At the DFT-PBEsol level, Cr7Ge (space group Pm-3) shows a density of states within about 0.2 eV of the Fermi energy of 0.906 states/eV per atom, a G_VRH of 117.3 GPa, a polycrystalline Young's modulus (Hill) of 306.0 GPa, an elastic constant C11 of 486.1 GPa, an elastic constant C12 of 148.4 GPa and an elastic constant C44 of 91.53 GPa.

According to mTASK, monoclinic As2TlO4F (space group No. 12) has an electron effective mass of 0.80 m0.

At the EAM (force field) level, Zr4NiCu (space group P4/mmm) shows a lowest Γ-point phonon frequency excluding acoustic modes (imaginary reported as negative) of 90.76 1/cm.

At the DFT-r2SCAN level, rhombohedral Al3PO7 (space group No. 160) shows a direction-averaged hole mass mh (harmonic mean) of 2.755 m0.

At the HSEsol level, cubic Ni3SnN (space group No. 221) shows a theoretical energy gap of 0.00 eV.

According to DFT-PBEsol, La2Pd2PSbO2 (space group P4mm) has a density of states within about 0.2 eV of the Fermi energy of 0.432 states/eV per atom, a G_VRH of 37.12 GPa, a polycrystalline Young's modulus (Hill) of 97.56 GPa, an elastic constant C11 of 162.6 GPa, an elastic constant C12 of 60.51 GPa and an elastic constant C13 of 70.64 GPa.

According to DFT-PBEsol, TiAu2Cu (space group P4/mmm) has a density of states within about 0.2 eV of the Fermi energy of 0.629 states/eV per atom, a Fermi velocity averaged over the Fermi surface of 4.440 10⁵ m/s, a spin polarization near the Fermi level of 1.84 %, a G_VRH of 33.48 GPa, a polycrystalline Young's modulus (Hill) of 93.79 GPa and an elastic constant C11 of 169.6 GPa.

According to optB86b-vdW, hexagonal perovskite BaNiO3 (biaxial ε∥ = -1.5%, (10-10) plane) has a volume per atom of 12.8 Å3/atom. Experiment gives unstrained BaNiO3 (P63/mmc) a volume of 13.20 Å³/atom (diffraction).

At the DFT-r2SCAN level, hexagonal La2Ni3Ge (space group No. 187) shows a room-temperature resistivity of 39.3 μΩ·cm.

According to DFT-PBEsol, hexagonal ZrMoCN (space group No. 174) has a lowest Γ-point phonon frequency excluding acoustic modes (imaginary reported as negative) of 154.7 1/cm.

According to DFT-PBEsol, In2Ga4As3NSb2 (space group P1) has a theoretical energy gap of 0.00 eV.

According to DFT-HSE06, rhombohedral AlGaAsSb (space group No. 160) (remark: doubtful: it includes the strain energy of another functional's geometry) has an E_f of -0.35 eV atom⁻¹.

According to DFT-r2SCAN, beta-MoB (biaxial ε∥ = +1%, (010) plane) has a d_max from B to its first coordination shell of 1.859 Å and an out-of-plane strain ε⊥ for the (010) orientation of -0.767 %.

According to DFT-r2SCAN, tetragonal CuInGeS4 (space group No. 82) (biaxial ε∥ = +1%, (100) plane) has a unit cell dimension c of 10.19 Å, a volumetric mass density of 3.979 g cm⁻³, a nearest-neighbor distance averaged over all atoms of 2.282 Å, a minimum distance from S to its nearest neighbors of 2.236 Å, a d_max from S to its first coordination shell of 2.492 Å and an out-of-plane strain ε⊥ for the (100) orientation of -1.040 %. In the lab, unstrained CuInGeS4 (tetragonal) shows a density of 4.02 g/cm³ (directly measured density).

At the optB86b-vdW level, cubic NaMoIn2F6 (space group No. 225) shows a magnetic moment per atom of 0.30 μ_B/atom.

According to PET-OMat-S (machine-learned potential), orthorhombic CaYAg2Ga4 (space group No. 38) has an incompressibility of 62 GPa.

At the HSE12 level, SnF2Cl2 (space group P2/c) (at 4.5 GPa) shows a theoretical energy gap of 4.18 eV.

At the DFT (LDA) level, HfTeSe2S2 (space group P-1) shows a theoretical minimum vertical band gap of 0.520 eV.

According to PET-OMat-S (machine-learned potential), Ba2PbS3 (space group P-3m1) has a G_VRH of 24.10 GPa, a polycrystalline Young's modulus (Hill) of 61.09 GPa, an elastic constant C11 of 73.86 GPa, an elastic constant C12 of 24.60 GPa, an elastic constant C13 of 33.18 GPa and an elastic constant C33 of 64.51 GPa.

At the HSE06+D3(BJ) level, rhombohedral VS2 (space group No. 166) (biaxial ε∥ = +1.6%, (0001) plane) shows a volume per atom of 16.4 Å3/atom.

According to MVS, orthorhombic Ag2HgGeS2Se2 (space group No. 42) (remark: doubtful) has a direction-averaged hole mass mh (harmonic mean) of 0.798 m0.

According to PBEsol+DMFT, tetragonal Nb2RuNi (space group No. 123) has a largest screened d-shell local moment in the paramagnetic phase of 0.111 Bohr magnetons, a maximum short-time (τ = 0) d-shell moment of 1.734 Bohr magnetons and a m*/m_band of 1.210.

At the PET-MAD-S 1.6 (machine-learned potential) level, ε-TaN (space group No. 189) (under an applied pressure of 4 GPa) (remark: without LO-TO splitting) shows a maximum zone-center phonon frequency (no LO-TO splitting) of 730 1/cm.

At the DFT-HSE06 level, rhombohedral Ta2WB6 (space group No. 166) shows a volume per atom of 9.0 Å3/atom.

According to r2SCAN+SOC, orthorhombic Ti2Ir3RhSn2 (space group No. 21) has a volume per atom of 15.7 Å3/atom.

At the r2SCAN+D3(BJ) level, InGaO2 (space group P3m1) shows a volume per atom of 14.6 Å3/atom.

According to SCAN, cubic W3Ru (space group No. 221) has a volume per atom of 15.0 Å3/atom.

At the WC level, cubic Cs2KAlCl6 (space group No. 225) shows a volume per atom of 29.4 Å3/atom.

At the PET-OMAD-S (machine-learned potential) level, K2CdBr2Cl2 (space group C2/m) shows a G_VRH of 8.93 GPa, a polycrystalline Young's modulus (Hill) of 23.07 GPa, a frequency of the highest optical mode at Γ in the computed cell of 228.5 1/cm, a Poisson's ratio (Voigt–Reuss–Hill average) of 0.292, a polycrystalline longitudinal sound velocity of 3.014 km s⁻¹ and an isotropic aggregate VS of 1.633 km s⁻¹.

At the DD-r2SCANH level, orthorhombic K2Li4AsSb (space group No. 25) shows a theoretical energy gap of 1.87 eV.

According to DFT-HSE06, tetragonal Ti4IrZn3 (space group No. 123) has a volume per atom of 15.1 Å3/atom.

At the PBEsol+D3(BJ) level, Al2TeSe4 (space group I4/m) (remark: without LO-TO splitting) shows a maximum zone-center phonon frequency (no LO-TO splitting) of 411 1/cm.